DFT results

| Crystal | Space group | Case | Functional | Remark | Result | expt. |
|---|---|---|---|---|---|---|
| CGe7(010) slab | Cm | thickness t = 9.5 Å | DFT-PBEsol | - | avg. NN distance rNN 2.207 Å; height difference between the highest and lowest nuclei in the film 8.786 Å; minimum interatomic distance 1.885 Å | - |
| MnP-type nickel monogermanide | - | - | rSCAN | doubtful: it includes the strain energy of another functional's geometry | E_form -0.3 eV/atom | - |
| titania-II(100) slab | - | thickness t = 9.1 Å | DFT-PBE | doubtful: it includes the strain energy of another functional's geometry | surface energy γ 1.2 J m-2 | TiO2 (rutile, P42/mnm): mean surface energy 2.2 J/m² (calorimetry) |
| hafnium dioxide(100) slab | Pca21 | thickness t = 5.3 Å | HSE06@PBE | - | calculated minimum direct energy gap 5.879 eV | bulk HfO2 (monoclinic, P21/c): smallest direct gap 5.61 eV (powder, 300 K, diffuse reflectance) |